When CaAl₂SiN₄ (#121) is calculated with r2SCAN, the ΔH_f is -1.4 eV/atom. When rutile iron difluoride is calculated with r²SCAN+U, the B_0 is 108 GPa. In the lab, FeF2 (P42/mnm) shows a bulk modulus of 100 GPa. When CeCdV2O8 (I-4m2) is calculated with r²SCAN+U, the a-axis lattice thermal conductivity κ_lat at 300 K (r2SCAN+U, phonon BTE) is 2.76 W m-1 K-1, the r2SCAN+U phonon thermal conductivity in the b direction at 300 K from the Boltzmann transport equation is 2.76 W m-1 K-1, the lattice thermal conductivity along the c axis at 300 K (BTE, r2SCAN+U) is 2.88 W m-1 K-1, the phonon thermal conductivity κ_ph in the direction where it is highest, from the Boltzmann equation with r2SCAN+U at 300 K is 2.88 W m-1 K-1, the MFP above which phonons contribute half of κ_L at 300 K from the Boltzmann transport equation with r²SCAN+U is 9.9 nm and the orientation-averaged κ_ph at 300 K with all elements monoisotopic (Boltzmann transport, r2SCAN with a Hubbard U correction) is 2.81 W m-1 K-1. When Cd₈Te₇S (#216) is calculated with HSE06, the ΔH_f is -0.6 eV/atom. We ran r²SCAN+rVV10 on Zn₃BeTe₄ (#121) (temperature: 300) and found that its r2SCAN-BTE phonon thermal conductivity at 300 K, maximised over all directions is 16.16 W m-1 K-1, its r2SCAN-BTE orientationally averaged lattice thermal conductivity at 300 K in the isotopically pure limit is 16.51 W m-1 K-1, its four-phonon scattering fraction for heat-carrying modes at 300 K from the Boltzmann transport equation with r2SCAN is 14.2 %, its phonon mean free path at 50% cumulative lattice thermal conductivity at 300 K (BTE, r2SCAN) is 346.1 nm, its κ_ph,a (300 K, r2SCAN BTE) is 16.16 W m-1 K-1 and its b-axis κ_l at T = 300 K obtained by solving the BTE with the r²SCAN functional is 16.16 W m-1 K-1. When Ca₂Hf₇O₁₆ (#148) is calculated with r2SCAN, the volume is 12 A^3/atom. In experiments on it, the volume is 12.21 Å³/atom (diffraction). We ran perturbation theory (r²SCAN) on Sr₃GeBr₂ (#12) (temperature: 600, bands: hse06, carriers: holes, doping: 19) and found that its ε_∞ used in AMSET is 7.0. When the (021) surface of TbDy2Ru (Pnma) is calculated with r2SCAN (remark: perhaps lowered by a distortion), the E_surf is 1.1 J m⁻². We ran r2SCAN on YCu₄P₃ (#129) and found that its crystal density is 6.20 g/cc, its E_compound − E_competing phases is 61 meV/atom, its cohesive energy (E_coh) is 4.24 eV/atom and its electronic density of states at the Fermi level N(E_F) is 0.14 per eV per atom. We ran Ziman's formula (on r²SCAN's electron-phonon coupling, with PBEsol's spin-orbit correction) on Y₃P₂Te (#164) and found that its r2SCAN phonon-limited temperature coefficient of resistivity α at 300 K with any correction for spin-orbit coupling is 0.377 % per K. We ran HSE06+D3 on CuSbS₂ (copper antimony disulphide) (#62) (temperature: 300) and found that its BTE-calculated κ_latt in the direction of easiest heat flow at 300 K (DFT-HSE06) is 6.08 W m-1 K-1, its isotropic average of κ_l at 300 K in the absence of isotopic disorder (HSE06 Boltzmann transport calculation) is 4.31 W m-1 K-1, its HSE06-BTE ratio of four-phonon to total scattering for heat-conducting modes at T = 300 K is 14.0 %, its mean free path above which phonons carry half of the heat at 300 K (Boltzmann transport, HSE06) is 86.0 nm, its κ_ph(300 K) along a from HSE06 Boltzmann transport calculations is 4.18 W m-1 K-1 and its BTE-calculated LTC along the b axis at 300 K using HSE06 is 6.08 W m-1 K-1. When it is measured, the thermal conductivity is 1.5 W/(m K) (300 K). We ran the Boltzmann equation for a metal (r²SCAN, scaled by Ziman's formula, with PBEsol's spin-orbit correction) on Zr₂Sn₃Si (#51) and found that its r2SCAN Ziman electron-phonon resistivity at 77 K, SOC-corrected where applicable is 4.67 micro-ohm cm. When Pt₃Te₈ (#148) is calculated with r²SCAN+rVV10, the volume is 25 A^3/atom. We ran r²SCAN+U on ZnSO4 (Cmcm) and found that its crystal density is 4.03 g/cc and its E_compound − E_competing phases is -52 meV/atom. Experiment gives ZnSO4 (orthorhombic, Pnma) a density of 3.8 g/cm³ (298 K). When KBaW₃O₁₀ (#12) (no spin) is calculated with r²SCAN+rVV10, the volume is 13 A^3/atom. When CdIn4As4Se (R3m) is calculated with r2SCAN, the volume is 29 A^3/atom.